Simulation summary

At the r2SCAN level, MoTcSi in Pnma shows a ΔE_f of -0.24 eV atom⁻¹.

According to r²SCAN+rVV10, the (10-17) facet of SnSb2Te in R3m, no. 160 has a surface energy per unit area of 0.42 J/m2.

According to Eliashberg theory (on r²SCAN's linear response, with PBEsol's spin-orbit correction), Hf3S (hafnium sulfide) in Cmcm, no. 63 has a γ (r2SCAN, with SOC correction if any) of 9.73 mJ/(mol K²), a T_c (anisotropic Eliashberg, r2SCAN, any SOC correction included) of 2.5 K, a λ of 0.64, a superconducting critical temperature T_c (isotropic Migdal–Eliashberg, r2SCAN, with any spin–orbit coupling correction) of 2.0 K, a r2SCAN Fermi-surface spread of the superconducting gap Δ_k, including any spin-orbit correction of 57 % and a defect-free London length λ_L calculated with r2SCAN, including the spin-orbit correction if any of 86 nm.

At the r²SCAN+rVV10 level, Cs3AsTe4 in Pnma (temperature: 300) shows a LTC in the direction of easiest heat flow at room temperature from the phonon Boltzmann equation at the r2SCAN level of 0.36 W/(m·K), an isotopically pure average lattice thermal conductivity at room temperature (r2SCAN, BTE) of 0.28 W/(m·K), a relative weight of four-phonon processes in the scattering of heat-conducting phonons at room temperature (r2SCAN Boltzmann transport) of 16.7 %, a phonon mean-free-path at a normalised accumulated thermal conductivity of 0.5 at room temperature (Peierls–Boltzmann equation, r²SCAN) of 6.3 nm, a κ_L along a at room temperature (BTE, r2SCAN) of 0.25 W/(m·K) and a component of the lattice thermal conductivity tensor along b at room temperature (DFT-r2SCAN, BTE) of 0.36 W/(m·K).

At the r²SCAN+rVV10 level, CsCl-type CaHg in Pm-3m shows a bulk modulus of 45 GPa.

According to r²SCAN+rVV10, BP in R3m, no. 160 has a mass density of 2.98 g cm⁻³, an energy relative to competing phases of 7 meV atom⁻¹ and an energy of cohesion of 5.41 eV atom⁻¹. In experiments on BP (F-43m), the density is 2.9 g/cm³ and the cohesive energy is 5.14 eV per atom (with the zero-point energy taken out).

At the r2SCAN level, HfTeS in P2/m, no. 10 (temperature: 600, doping: 20) shows an n-type Fermi surface complexity factor N_v*K* at 10²⁰ cm⁻³ and 600 K of 1.6, a Fermi surface complexity factor at 600 K for a hole concentration of 10²⁰ cm⁻³ of 0.7 and a two-signed Seebeck coefficient S (T = 600 K) of 46 μV/K.

At the r²SCAN+U level, Cs3MnO4 (cesium manganese oxide) in Pnma, no. 62 shows an atomic volume of 22.8 Å³ per atom.